Simulation summary

We ran PET-OMat-S (machine-learned potential) on RhAl3S6 (R-3) (uniaxially strained by -0.8% along [0001]) and found that its volume is 17.8 Å³ per atom.

When Co2RhNi3Mg6 (Immm) (+1% (001) biaxial strain) is calculated with HSE06 hybrid DFT, the volume is 13.9 Å³ per atom.

In the lab, NbAs2 (C2/m) shows a volume of 18.01 Å³/atom (295 K, diffraction). We ran HISS+SOC on niobium diarsenide (C2/m) and found that its volume is 17.7 Å³ per atom.

When ScZrP2 (R-3m) is calculated with optB88-vdW, the volume is 18.7 Å³ per atom.